## PbFCl-type BaFI
HSEsol results
computed band gap: 4.8 eV

## CsPbGeO3F in P-6m2
r²SCAN results
computed band gap: 3.5 eV

## calcium cadmium phosphide (CaCd2P2) in P-3m1, +1% equibiaxial strain in (0001)
PBE0@PBE results
computed band gap: 2.2 eV
lab value: unstrained CaCd2P2 (P-3m1): band gap 1.58 eV (powder, photoluminescence)

## cesium lithium chromium fluoride (Cs2LiCrF6) in P-3m1
PBEsol+DMFT results
computed band gap: 4.8 eV

## tin manganese rhenium oxide (Sn2MnReO6) in Fm-3m
LDA results
remark: doubtful
computed band gap: 0.0 eV

## Ti6NbAl5 intermetallic in Cmmm, +1.6% equibiaxial strain in (010)
r2SCAN+SOC results
computed band gap: 0.0 eV

## zirconium oxide (ZrO2) in Pca2_1, +1.5% shear, axes [010] and [100]
PBEsol results
computed band gap: 3.8 eV
lab value: ZrO2 (phase not stated): band gap 5.8 eV (gate oxide)

## Mo2Au intermetallic in I4/mmm, under an applied pressure of 20 GPa
HSE06 results
computed band gap: 0.0 eV

## PdPtTe4 in Pca21
revTPSS results
computed band gap: 0.0 eV

## YNi7Al4 intermetallic in Pm
HISS results
computed band gap: 0.0 eV

## Si2CO6 in C2
r2SCAN+D3(BJ) results
computed band gap: 7.2 eV

## barium copper oxide (Ba2CuO3) in Immm, +2.4% uniaxial deformation along [010]
LDA results
computed band gap: 0.0 eV

## MnAl2GeO6 in R3, in the unit cell of MnAl2SnO6
PBEsol+DMFT results
computed band gap: 4.0 eV

## indium aluminum nitride (InAlN2) in P3m1
evGW0@r2SCAN results
computed band gap: 2.3 eV
lab value: Al0.5In0.5N (alloy, wurtzite, P63mc): optical gap 2.56 eV (film, sputtered on sapphire, degenerate n-type 10^20-10^21 cm-3, Burstein-Moss shifted)

## HgPbZnCdS4 in Cm
HSE06 results
computed band gap: 2.0 eV

## Rb4KNaBi2 intermetallic in P-6m2
PBEsol results
computed band gap: 0.0 eV

## BaSr2RuSb2O6 in P3m1
PBEsol+DMFT results
computed band gap: 0.0 eV

## Ag8Cu intermetallic in C2/m
WC results
computed band gap: 0.0 eV

## Au3Cu7 intermetallic in C2/m, -1.2% uniaxial deformation along [100]
HSE06 results
computed band gap: 0.0 eV

## Mn3Sn intermetallic in Fm-3m, -1.5% uniaxial deformation along [001]
HSE06 results
remark: not the ground state
computed band gap: 0.0 eV
lab value: unstrained Mn3Sn (P63/mmc): band gap 0 eV (a metal, no gap)

## NiAs-type BaO in P63/mmc
r²SCAN results
computed band gap: 2.9 eV
lab value: BaO (cubic, Fm-3m): band gap 3.8 eV (300 K)

## antiperovskite Sr3GeO in Pnma, +2.4% uniaxial deformation along [010]
HSE06 results
remark: doubtful: the k-mesh, or the interpolation on it, may be too coarse
computed band gap: 0.8 eV

## 1T-PtS2, +3% (10-10) biaxial strain, out-of-plane dimension fixed
LMBJ results
computed band gap: 1.2 eV
lab value: unstrained PtS2 (P-3m1): band gap 0.95 eV

## lithium tantalum bismuth oxide (Li6TaBiO8) in Fmm2, ε = -3% along [010], all other strain components zero
M06-HF results
computed band gap: 10.2 eV